{"compound": "monoclinic TiSc2SiO7", "space_group": "No. 8", "system": "(0 1 0) surface, 8.8-Å-thick slab", "method": "DFT-PBEsol", "computed band gap [eV]": 3.79}
{"compound": "orthorhombic CsCNS", "space_group": "No. 62", "system": "(1 0 0) surface, 15.9-Å-thick slab", "method": "revTPSS", "computed band gap [eV]": 4.54}
{"compound": "trigonal Li2ClBr", "space_group": "No. 156", "system": "(11-20) surface, 16.0-Å-thick slab", "method": "DFT-HSE06", "computed band gap [eV]": 6.48}
{"compound": "monoclinic Ga4N3As", "space_group": "No. 8", "method": "DFT-PBE", "computed band gap [eV]": 0.00}
{"compound": "PbSnSSe", "space_group": "R3m", "method": "DFT (LDA)", "remark": "doubtful: the gap is so narrow that the bands may be crossed or inverted", "computed band gap [eV]": 0.14}
{"compound": "AlAs", "system": "(1 1 0) surface, 6.0-Å-thick slab", "method": "DFT-PBE", "computed band gap [eV]": 0.36, "experiment": "bulk AlAs (cubic, F-43m): band gap 2.16 eV (indirect)"}
{"compound": "rhombohedral Sn4S5Se3", "space_group": "No. 160", "method": "DFT-PBEsol", "computed band gap [eV]": 0.50, "experiment": "SnS1.25Se0.75 (alloy, P-3m1): optical gap 1.71 eV (300 K, piezoreflectance)"}
{"compound": "NiCu", "system": "(001) film, about 8 Å thick ({311} on the underlying cubic axes), with Ag for the outermost Cu", "method": "DFT-PBEsol", "computed band gap [eV]": 0.00}
{"compound": "MnP-type PtSi", "method": "DFT-PBE", "computed band gap [eV]": 0.00, "experiment": "band gap 0 eV (B31, a metal, no gap)"}
{"compound": "trigonal Ca2BaF6", "space_group": "No. 164", "method": "HSE06@PBE", "computed band gap [eV]": 8.90}
{"compound": "GaAlPSb", "space_group": "P3m1", "system": "(11-20) surface, 6.1 Å film", "method": "DFT-HSE06", "computed band gap [eV]": 1.03}
{"compound": "orthorhombic SnAg2BaSe4", "space_group": "No. 23", "system": "(0 1 0) surface, 11.6-Å-thick slab", "method": "HSE06@PBE", "computed band gap [eV]": 1.90, "experiment": "bulk SnAg2BaSe4 (I222): band gap 1.42 eV (298 K, diffuse reflectance)"}